Formula, Space group, Case, Functional, Remark, Result, experimental value
Heusler Co2MnSi, Fm-3m, -, DFT-PBEsol, -, elastic constant C12 192.8 GPa; elastic constant C44 159.8 GPa; largest spin moment on one atom 2.932 μB; Poisson's ratio (Hill average) 0.289; longitudinal speed of sound in a polycrystal 7.227 km/s; transverse speed of sound in a polycrystal 3.934 km/s, "ordered moment 3.6 μB (L21, for Mn)"
iron(III) tantalate, P21/c, -, DFT-PBE, -, formation energy -2.15 eV/atom, -
ordered Sn0.25Si0.75C, P-43m, -1.6% [111] uniaxial strain, DFT-r2SCAN, -, lowest optical phonon at the zone centre (negative if imaginary) 228.3 cm⁻¹; mean electronic relative permittivity 7.313; long-wavelength refractive index (mean over directions) 2.704, -
PdVSi, P-62m, -, DFT-PBE, not the ground state, net magnetic moment 0.41 μB/atom, -
InGa2SbAs2, P3m1, -, DFT-r2SCAN, "doubtful: the k-mesh, or the interpolation on it, may be too coarse", shear modulus (Hill average) 28.46 GPa; Young's modulus (Hill average) 73.58 GPa; elastic constant C11 96.93 GPa; elastic constant C12 48.94 GPa; Poisson's ratio (Hill average) 0.293; Vickers hardness (empirical estimate) 4.298 GPa, -
lithium gallium selenide, R3m, [1-100]–[0001] shear strain: +3.6%, PET-OMAD-S (machine-learned potential), without LO-TO splitting, highest zone-center phonon frequency 435 cm-1, -
PtIrRuW, Pmm2, -, DFT-PBE, -, formation energy -0.19 eV/atom, -
Cd7S5Se2, I-4m2, [001]–[110] shear strain: +2.25%, PET-OMAD-S (machine-learned potential), -, energy relative to the unstrained cell 0.939 meV/atom; shear stress 0.522 GPa, -
HgZnSeTe, Pmm2, ε_biax = +1% in the (100) plane, SevenNet-0 (machine-learned potential), -, "energy relative to the unstrained cell 1.194 meV/atom; mean in-plane stress, positive in tension 0.637 GPa", -
Al6GaScN8, C2/m, ε_biax = +1.5% in the (100) plane, PET-OMat-S (machine-learned potential), -, "energy relative to the unstrained cell 4.823 meV/atom; mean in-plane stress, positive in tension 5.438 GPa", -
GeSi4, R3m, -2% uniaxial strain along [0001], DFT-PBE, -, volume 20.7 Å³/atom, -
ScGaCu2O4, P-3m1, -, SevenNet-0 (machine-learned potential), -, lowest optical phonon at the zone centre (negative if imaginary) 40.67 cm⁻¹, -
matlockite PbFCl, -, under 6 GPa, GLLB-SC, -, calculated band gap 5.56 eV, "PbFCl (P4/nmm) at ambient pressure: optical gap 4.59 eV (single crystal, transmission edge)"
Hf3PbSe8, Cmmm, -0.75% [010] uniaxial strain, SevenNet-l3i5 (machine-learned potential), -, volume 28.1 Å³/atom, -
Ru3PbO8, Cmmm, ε_biax = -1.5% in the (001) plane, LDA (VWN), -, density of states within about 0.4 eV of the Fermi level 0.585 states/eV per atom, -
PtBaGe, P-6m2, at the lattice parameters of BaPtSb, DFT-PBEsol, -, "density of states within about 0.2 eV of the Fermi level 0.908 states/eV per atom; Drude plasma energy (mean over directions) 3.968 eV; Drude plasma energy (in the basal plane) 4.522 eV; Drude plasma energy (along c) 2.516 eV; resistivity times mean free path, ρλ (mean over directions) 15.90 10⁻¹⁶ Ω m²; resistivity times mean free path, ρλ (in the basal plane) 14.56 10⁻¹⁶ Ω m²", -